According to mBJ, ScBN2 [R3m] has an electron effective mass of 1.47 mₑ.
At the DFT-r2SCAN level, Al3InP2As2 [Pmm2] shows a maximum first-shell Al–neighbour separation r_max of 2.456 Å.
According to DFT (LDA), Si5C7 [Amm2] (at 1 GPa) has a mean atomic volume of 12.3 Å^3/atom.
According to DFT-PBEsol, K4ZnP2 [C2221] (+4.5% biaxial strain in the (001) plane) has a mean atomic volume of 32.3 Å^3/atom. As measured, unstrained K4ZnP2 (R-3m) has a volume of 34.53 Å³/atom (diffraction).